Computed values

PbSn$_{2}$Te$_{4}$Zn in P4mm by r2SCAN => V/N 31.3 Å^3/atom
Bi$_{2}$Sb$_{4}$SeTe$_{8}$ in Cm, +3.6% biaxial strain in the (001) plane by HSE06+D3 => V/N 33.4 Å^3/atom
BMn$_{2}$ in I4/mcm by PBEsol+SOC => density of electronic states g(E) within roughly 0.2 eV on either side of the Fermi level 0.824 states/eV per atom
L10 CoPt in P4/mmm, +1.12% shear strain between [100] and [001] by SOGGA => density of electronic states g(E) within roughly 0.2 eV on either side of the Fermi level 1.083 states/eV per atom, mean Fermi speed 3.890 10⁵ m/s, spin polarisation of the electronic states near the Fermi level -60.83 %, maximum site-projected spin moment 1.799 μB, strain energy 0.797 meV/atom, shear component of the stress tensor 1.800 GPa [experimental value: CoPt (P4/mmm): ordered moment 1.7 μB (for Co, on a powder)]
CuSe$_{6}$Y$_{3}$ in P$\bar{1}$ by LDA => V/N 23.3 Å^3/atom
Ba$_{2}$NiPtSb$_{2}$ in P$\bar{6}$m2 by PBEsol+DMFT => largest paramagnetic-state d-shell local moment at long times 0.526 μB, maximum equal-time d-shell moment 0.997 μB, mass enhancement factor 2.220
Mo$_{3}$Sb$_{2}$V$_{3}$ in R32 by PBEsol => V/N 15.3 Å^3/atom
Ba$_{2}$O$_{6}$PbTi in Fm$\bar{3}$m, +3% biaxial strain in the (001) plane by WC => electron effective mass 0.36 m_e
Np3Se4 in I-43d by r2SCAN => magnetic moment per atom 1.85 μB/atom
MnTiW in I4mm by SCAN => density of electronic states g(E) within roughly 0.2 eV on either side of the Fermi level 0.415 states/eV per atom, mean Fermi speed 5.515 10⁵ m/s
PbSSeZn in P6$_{3}$mc by PBEsol => electron effective mass 0.80 m_e
Cu$_{2}$O$_{4}$Ti in Fd$\bar{3}$m by r2SCAN => V/N 10.5 Å^3/atom
NbS$_{2}$Se$_{4}$Sn$_{2}$ in C2/m by r²SCAN+rVV10 => ⟨d$_{NN}$⟩ (Nb site, 6-fold coordination) 2.616 Å
Sc2MnFeIr2Al2 in P-4m2 by PBEsol => isotropic shear modulus μ (Hill approximation) 84.32 GPa, VRH-averaged elastic modulus E 214.6 GPa, elastic stiffness coefficient c$_{11}$ 283.7 GPa, elastic stiffness coefficient c$_{12}$ 87.03 GPa, elastic stiffness coefficient c$_{13}$ 114.7 GPa, elastic stiffness coefficient c$_{33}$ 220.0 GPa
CaSn2S3 in P-3m1 by HSE06 => calculated minimum direct energy gap 0.905 eV, median ħω of optical transitions 4.236 eV
Sc$_{4}$Se$_{5}$Te in C2 by PBEsol => onset of the high-absorption region (α ≥ 10/μm) 1.379 eV, optical reflectivity at a wavelength of 589 nm 41.00 %, 589 nm refractive index 3.853, extinction coefficient at 589 nm 1.603, 193 nm refractive index 1.570, extinction coefficient at 193 nm 1.597